Au4BaAs2, (100) surface slab, about 12 Å thick, orientation given in the ordered crystal's axes, with copper in place of the outermost gold by PBEsol → work function 4.48 eV
(0001) NiFe3 surface (space group R-3m), slab thickness = 6.5 Å by r²SCAN+rVV10 → net magnetic moment 2.37 μB/atom
Zn2GeSi2O8 (space group C2/m) by r²SCAN+D3(BJ)-ATM (remark: doubtful: it includes the strain energy of another functional's geometry) → formation energy -2.21 eV/atom
SrBaNa2B2O6 (space group Cm) by WC → computed band gap 3.77 eV
(0 1 0) Ni2Sr2As2N surface (space group C2/m), slab thickness = 5.9 Å by HSE06 → computed band gap 0.00 eV
KZnP (space group P-6m2) by PBEsol → volume 23.8 Å³/atom; vs experiment: KZnP (P63/mmc): volume = 24.48 Å³/atom (diffraction)
(0 1 0) Ga3P2As surface (space group Cc), slab thickness = 5.8 Å by HSE06 → surface energy 0.82 J/m2
SnInSb2 (space group R-3m), point defect Ga_In, site fraction 1/7 by WC (remark: doubtful: it includes the strain energy of another functional's geometry) → substitution energy 0.15 eV
ZrSnSe4 (space group Pmn21), Ta substituting for Zr, 1 in 4 by rVV10 → substitution energy 1.36 eV
Pd3Rh (space group Pm-3m), point defect Pd_Rh[0], supercell of 32 atoms, under palladium-rich conditions by r2SCAN → formation energy -0.01 eV
Mg3Hg2Se3Te2 (space group Cm) by mTASK → median energy of the optical transitions 6.746 eV
Ga2Au2YBa7 (space group Cm), pair arrangement: intermediate by HSE06 (remark: doubtful: it includes the strain energy of another functional's geometry) → interaction energy of the pair (negative for attraction) 0.152 eV
LuLaCs2S4 (space group P-3m1), point defect V_La[0], 32-atom simulation cell by r2SCAN → mean outward shift of the defect site's first shell of neighbours 0.247 Å, largest shift of a host atom 0.247 Å
Mo3Ta2S10 (space group Cm), nanosheet, thickness of 2 layers by rVV10 → cleavage energy 0.52 J/m2
YAM (Al2Y4O9), point defect V_Y[0] (site 4 of 4), 60-atom simulation cell by WC → computed widest gap near the Fermi level 3.752 eV, computed gap between filled and empty levels 0.231 eV
(0 1 0) Si4C3Ge surface (space group Pmn21), slab thickness = 11.5 Å by r2SCAN → computed band gap 0.00 eV
(1 0 0) TlFe2S2 surface (space group I4/mmm), slab thickness = 3.6 Å by HSE06 (remark: doubtful) → density of states within about 0.2 eV of the Fermi level 0.398 states/eV per atom
S (space group P212121) by HSE06+D3(BJ) → computed widest gap near the Fermi level 2.635 eV, computed gap between filled and empty levels 2.635 eV; vs experiment: S (Fddd): band gap = 2.6 eV (300 K)
(0 1 0) Cu6NiPt surface (space group C2/m), slab thickness = 7.3 Å by HSE06 (remark: doubtful) → density of states within about 0.2 eV of the Fermi level 0.280 states/eV per atom
(1 1 0) GaRuCrV surface (space group F-43m), slab thickness = 4.2 Å by PBEsol+SOC (remark: doubtful) → surface energy 2.28 J/m2
InGa3AlSb5 (space group Cm), (010) surface, 6.6 Å film by GAM → electron affinity 4.29 eV
(0 1 0) Au2Rb4O surface (space group C2/m), slab thickness = 8.7 Å by HSE06 → ionization energy 3.23 eV
NbTaFeBa3O9 (space group P3m1) by PBEsol → bulk modulus 156 GPa
Mo2CrRuN4 (space group P-3m1), (10-10) surface, 4.9 Å film by HSE06 → work function 4.94 eV